{"formula": "Pt3Hf7", "sg": "P6_3mc", "xc": "DFT-r2SCAN", "atomic volume [Å^3/atom]": 21.0}
{"formula": "GdRbP2S6", "sg": "P-1", "xc": "r2SCAN+rVV10", "atomic volume [Å^3/atom]": 24.2}
{"formula": "Cu7Pt5", "sg": "C222", "xc": "DFT-r2SCAN", "atomic volume [Å^3/atom]": 13.3}
{"formula": "Y6Zn5", "sg": "Immm", "xc": "DFT-r2SCAN", "atomic volume [Å^3/atom]": 24.2}
{"formula": "MgBa3Ge2O8", "sg": "P-3", "xc": "DFT-r2SCAN", "atomic volume [Å^3/atom]": 15.0}
{"formula": "Al2La3Ge4", "sg": "C2/m", "xc": "DFT-r2SCAN", "atomic volume [Å^3/atom]": 23.3}
{"formula": "3R-Ta2CS2", "sg": "R-3m", "xc": "r2SCAN+rVV10", "atomic volume [Å^3/atom]": 16.0}
{"formula": "Y6Ru5Pt", "sg": "Immm", "xc": "DFT-r2SCAN", "atomic volume [Å^3/atom]": 19.7}
{"formula": "CuNi2Gd2", "sg": "Immm", "xc": "DFT-r2SCAN", "atomic volume [Å^3/atom]": 18.0}
{"formula": "CsAuC2", "sg": "P4/mmm", "xc": "DFT-r2SCAN", "atomic volume [Å^3/atom]": 29.7}
{"formula": "SnAg4Se4", "sg": "Cmcm", "xc": "r2SCAN+rVV10", "atomic volume [Å^3/atom]": 25.1}
{"formula": "Bi3PdSr3", "sg": "C2/m", "xc": "r2SCAN+rVV10", "atomic volume [Å^3/atom]": 32.0}
{"formula": "VHf5N6", "sg": "C2/m", "xc": "DFT-r2SCAN", "atomic volume [Å^3/atom]": 11.3}
{"formula": "FeBiO4", "sg": "Cmmm", "xc": "r2SCAN+U", "atomic volume [Å^3/atom]": 12.1}
{"formula": "GaFe3As", "sg": "P-6m2", "xc": "DFT-r2SCAN", "atomic volume [Å^3/atom]": 14.0}
{"formula": "HfTa5Mn4", "sg": "P4/mmm", "xc": "DFT-r2SCAN", "atomic volume [Å^3/atom]": 15.2}
{"formula": "BiTlMg", "sg": "Pnma", "xc": "r2SCAN+rVV10", "atomic volume [Å^3/atom]": 29.6}
{"formula": "Al2PtPd8", "sg": "C2/m", "xc": "DFT-r2SCAN", "atomic volume [Å^3/atom]": 14.7}
{"formula": "Sn3GaCa3", "sg": "C2/m", "xc": "DFT-r2SCAN", "atomic volume [Å^3/atom]": 27.9}
{"formula": "Sn3Sr7O2", "sg": "Cmmm", "xc": "DFT-r2SCAN", "atomic volume [Å^3/atom]": 28.4}
{"formula": "3R-TiLiS2", "sg": "R-3m", "xc": "DFT-r2SCAN", "atomic volume [Å^3/atom]": 16.2, "observed": "TiLiS2 (P-3m1): volume = 16.03 Å³/atom (diffraction)"}
{"formula": "BiSr3LiO6", "sg": "C2/c", "xc": "DFT-r2SCAN", "atomic volume [Å^3/atom]": 14.8}
{"formula": "ordered Sr0.5Ca0.5IBr", "sg": "C2/m", "xc": "r2SCAN+rVV10", "atomic volume [Å^3/atom]": 39.2}
{"formula": "RhSr2TeO6", "sg": "C2/m", "xc": "DFT-r2SCAN", "atomic volume [Å^3/atom]": 13.8}